Simulation summary

## wurtzite ZnO (P63mc), -1.2% axial strain in the [0001] direction
DFT-PBE results
calculated VBM–CBM gap: 0.74 eV
expt.: unstrained ZnO (P63mc): band gap = 3.2 eV (bulk)

## Zn2GaAl3O8 (R-3m)
BLYP results
remark: doubtful
hole conductivity effective mass (directional harmonic mean): 1.401 mₑ

## Al3BN4 (P-43m)
PBE+D4 results
calculated VBM–CBM gap: 3.37 eV

## alpha-Ta2C (P-3m1)
DFT (LDA) results
remark: doubtful: the k-mesh, or the interpolation on it, may be too coarse
density of states within about 0.2 eV of the Fermi energy: 0.233 states/eV per atom
mean Fermi velocity ⟨vF⟩: 3.963 10⁵ m/s

## Ca4CI4 (I4/mmm)
r²SCAN+D3(BJ) results
ΔHf: -1.28 eV/atom

## 2H-WSe2, biaxially strained by +2% in the (0001) plane, cell otherwise fixed
GFN1-xTB (tight binding) results
remark: without LO-TO splitting
highest-frequency Γ mode without LO–TO splitting: 302 cm^-1
expt.: unstrained WSe2 (P63/mmc): highest zone-centre phonon = 310 cm⁻¹ (resonant Raman scattering)

## Cu4AuAgSn4 (Pm), on the lattice of Pd4AuAgSn4
WC results
density of states within about 0.2 eV of the Fermi energy: 0.361 states/eV per atom

## ordered W0.5Mo0.5S2 (P-6m2)
LDA (VWN) results
average electron effective mass: 0.53 mₑ

## ZrCrN2 (P4/mmm)
DFT-PBE results
remark: without LO-TO splitting
highest-frequency Γ mode without LO–TO splitting: 541 cm^-1

## SnGe3S2Se2 (Pm), -1.2% uniaxial strain along [010]
DFT-PBE results
calculated VBM–CBM gap: 0.74 eV

## CuSn (P4/mmm)
DFT-PBE results
volume: 19.1 Å³/atom
expt.: CuSn (P63/mmc): volume = 19.33 Å³/atom (diffraction)

## Fe2PdCu (P3m1)
PET-OMat-S (machine-learned potential) results
remark: without LO-TO splitting
highest-frequency Γ mode without LO–TO splitting: 262 cm^-1

## sigma-phase Ta2Al
r²SCAN+SOC results
volume: 17.0 Å³/atom

## NbSi3C2Ge2 (P3m1), P = 6 GPa
DFT-PBEsol results
density of states within about 0.4 eV of the Fermi energy: 0.364 states/eV per atom

## HfZrTi2O8 (P422), -1.5% uniaxial strain along [110]
MACE-MPA-0 (machine-learned potential) results
volume: 10.7 Å³/atom

## Pb2SnHfO6 (P4mm)
DFT-PBE results
average electron effective mass: 0.36 mₑ

## V2Ir3Cu3 (P-4m2)
PW91 results
density of states within about 0.2 eV of the Fermi energy: 0.952 states/eV per atom

## TaMoN2 (C2/m), -0.8% uniaxial strain along [010]
DFT-PBE results
volume: 10.5 Å³/atom

## Al2O3 (R-3), -1.5% biaxial strain in the (0001) plane
GW (G₀W₀@PBE) results
calculated VBM–CBM gap: 8.66 eV
expt.: unstrained Al2O3 (α (sapphire), R-3c): band gap = 8.8 eV

## MoTe2, atomically thin sheet, +6% in-plane biaxial strain
PW91 results
ionisation energy: 5.09 eV

## Bi2MnAlO6 (P4/mmm)
PET-OMat-S (machine-learned potential) results
lowest optical phonon frequency at Γ (imaginary shown as negative): -185.1 cm^-1

## Sn5C3Ge2 (P3m1)
SCAN results
density of states within about 0.2 eV of the Fermi energy: 0.209 states/eV per atom

## Y2TaNbO8 (C2), -1.5% axial strain in the [010] direction
HSE06@PBE results
calculated VBM–CBM gap: 5.69 eV

## B1 LiF, biaxially strained by +1% in the (001) plane, cell otherwise fixed
GW (G₀W₀@PBE) results
calculated VBM–CBM gap: 13.14 eV
expt.: unstrained LiF (Fm-3m): band gap = 13.6 eV (direct, at zone centre)

## LaLuAl2O6 (I-42m), biaxial ε∥ = +3%, (001) plane
DFT-r2SCAN results
volume: 10.8 Å³/atom

## AlB3N2P2 (P3m1)
DFT-PBE results
remark: doubtful: it includes the strain energy of another functional's geometry
ΔHf: -0.50 eV/atom

## InAl5N6 (P3m1), biaxially strained by -2.4% in the (0001) plane, cell otherwise fixed
HSE06@PBE results
calculated smallest direct gap: 2.680 eV

## body-centered cubic Nb
DFT-PBEsol results
theoretical density: 8.856 g cm⁻³
mean distance to the closest neighbouring atom: 2.829 angstrom
length of lattice vector a: 3.266 angstrom
mean bond length between the Nb site and its 8 nearest neighbours: 2.829 angstrom
expt.: density = 8.57 g/cm³ (bc cubic, 293 K), a = 3.29 Å (bcc)

## ScMnSe3 (C2/m)
rev-vdW-DF2 results
calculated VBM–CBM gap: 0.00 eV

## Li4GeO4 (P-1)
DFT-PBEsol results
ΔHf: -2.05 eV/atom

## RhCo (R-3m), P = 4.5 GPa
DFT (LDA) results
density of states within about 0.2 eV of the Fermi energy: 1.538 states/eV per atom
mean Fermi velocity ⟨vF⟩: 3.879 10⁵ m/s
DOS spin polarization near EF: 0.34 %
maximum local spin moment: 1.122 μ_B

## stannite Cu2FeSnS4, +1.5% axial strain in the [110] direction
DFT-PBE results
length of lattice vector a: 5.526 angstrom
unit cell dimension c: 10.64 angstrom
theoretical density: 4.394 g cm⁻³
mean distance to the closest neighbouring atom: 2.335 angstrom
shortest S nearest-neighbour distance: 2.303 angstrom
distance from sulfur to the furthest atom in its first coordination sphere: 2.514 angstrom
expt.: unstrained Cu2FeSnS4 (stannite, I-42m): a = 5.47, c = 10.74 Å, density = 4.4 g/cm³